DFT results

1. NaGd3As2S2 in R-3m: r2SCAN+rVV10 (remark: the magnetic order is undecided) site magnetic moment (max.) 7.03 Bohr magnetons, magnetic polarization J 0.00 T, ferromagnetic stabilization energy relative to the lowest competing magnetic order -3 meV per magnetic atom
2. GdPd2Pb in Fm-3m: DFT (PBE) site magnetic moment (max.) 6.96 Bohr magnetons, magnetic polarization J 0.00 T, spin polarization ratio at the Fermi energy (absolute value) 0.0 %, ferromagnetic stabilization energy relative to the lowest competing magnetic order -2 meV per magnetic atom
3. BiGaIrO6 in P312: r2SCAN meta-GGA site magnetic moment (max.) 0.99 Bohr magnetons, magnetic polarization J 0.00 T, ferromagnetic stabilization energy relative to the lowest competing magnetic order -90.5 meV per magnetic atom
4. HfTiTe in C2/m: r2SCAN+rVV10 site magnetic moment (max.) 0.99 Bohr magnetons, magnetic polarization J 0.00 T, spin polarization ratio at the Fermi energy (absolute value) 0.0 %, ferromagnetic stabilization energy relative to the lowest competing magnetic order -19 meV per magnetic atom
5. SrPtGe in Pnma: DFT (PBE) net spin moment 0.00 μ_B/atom
6. Ba2TaMoO6 in P42/mmc: r2SCAN meta-GGA energy of the lowest non-altermagnetic order relative to the lowest altermagnetic order 26.3 meV per magnetic atom, average AM spin splitting 0.081 eV, maximal altermagnetic spin-splitting energy 0.83 eV, current spin polarization along the optimal direction 98 %
7. Ba2PtAu2 in P-3m1: DFT (PBE) calculated E_gap 0.00 eV
8. NiPd2Cl6 in C2/m: r2SCAN+U site magnetic moment (max.) 1.68 Bohr magnetons, magnetic polarization J 0.00 T, ferromagnetic stabilization energy relative to the lowest competing magnetic order -3 meV per magnetic atom
9. CeNiSi in I41md: r2SCAN meta-GGA net spin moment 0.20 μ_B/atom
10. Ca5IrGe2 in Fmmm: r2SCAN meta-GGA enthalpy of formation -0.59 eV per atom
11. Ag5BeF4 in P4/n: r2SCAN meta-GGA net spin moment 0.00 μ_B/atom
12. trigonal Mg3Bi2: HSEsol calculated E_gap 0.23 eV [experiment: Mg3Bi2 (amorphous): optical gap 0.26 eV (film, 85 K, as deposited, unannealed, optical absorption)]
13. HfGeF8 in C2/c: r2SCAN+rVV10 calculated E_gap 6.42 eV
14. Fe2RhSi in P4/nmm: r2SCAN meta-GGA site magnetic moment (max.) 2.95 Bohr magnetons, magnetic polarization J 1.25 T, spin polarization ratio at the Fermi energy (absolute value) 43 %, ferromagnetic stabilization energy relative to the lowest competing magnetic order 55 meV per magnetic atom
15. K3Cu3Si2O7 in R32: r2SCAN meta-GGA cell volume per atom 15.6 Å^3/atom
16. K2(BF4)F in P-421m: r2SCAN meta-GGA net spin moment 0.00 μ_B/atom
17. Ni3Bi2Se2 in R-3m: r2SCAN+rVV10 net spin moment 0.00 μ_B/atom
18. CsBF4 in P4/nbm: HSE06 hybrid DFT calculated smallest valence-to-conduction band separation at the same k-point 9.48 eV, crystallographic density Dx 3.25 g/cc, decomposition energy (negative if stable) 22 meV atom⁻¹ [experiment: CsBF4 (barite type, Pnma): density 3.305 g/cm³]
19. HfOS in P213: GW (G₀W₀@r2SCAN) calculated E_gap 4.36 eV
20. Si in P3121: r2SCAN meta-GGA cell volume per atom 20.6 Å^3/atom [experiment: Si (Fd-3m): volume 20.02 Å³/atom (300 K, diffraction)]
21. ordered Cs0.5Li0.5F in Fd-3m: DFT (PBE) enthalpy of formation -2.70 eV per atom
22. K2Li2Mg3H10 in I4/mmm: r2SCAN meta-GGA net spin moment 0.00 μ_B/atom
23. KLiP2O6 in C2, gap: HSE06, wavelength: 589, thickness: 500: an independent-particle absorption spectrum (r2SCAN, shifted to HSE06's gap) calculated energy of the absorption threshold above the fundamental gap 0.63 eV, n(589 nm) 1.54, birefringence at a wavelength of 589 nm 0.026
24. Ni2BeSi in P21: r2SCAN meta-GGA cell volume per atom 10.0 Å^3/atom
25. Ba2CaWO6 in R-3: HSE06 hybrid DFT calculated smallest valence-to-conduction band separation at the same k-point 4.36 eV [experiment: Ba2CaWO6 (I4/m): band gap 3.6 eV (powder, diffuse reflectance)]
26. KCaAs in P63/mmc: HSE06 hybrid DFT calculated E_gap 1.44 eV
27. Fe7Pd2Ga in Cmmm: a learned potential, on a structure that the potential relaxed and DFT didn't V_MLIP (MLIP-relaxed geometry, not DFT-relaxed) 12.66 Å^3/atom, formation energy from a machine-learning potential on its own relaxed structure without DFT relaxation -0.062 eV per atom, energy relative to competing phases from a machine-learning potential, on a geometry optimized with the potential but not with DFT 155 meV atom⁻¹
28. Ta3VO6 in P63/mcm: DFT (PBE) cell volume per atom 11.6 Å^3/atom
29. HgTlSi5As3 in P3m1: r2SCAN+rVV10 enthalpy of formation 0.04 eV per atom
30. Cu2Hg(CN)4 in P1: r2SCAN+rVV10 enthalpy of formation 0.49 eV per atom
31. RhCd2 in P4/mmm: r2SCAN meta-GGA enthalpy of formation -0.20 eV per atom
32. Li2Pd2Sn in R3m, compare: mixture: DFT-LDA LDA equilibrium volume 14.52 Å^3/atom, E_form calculated within the LDA -0.608 eV per atom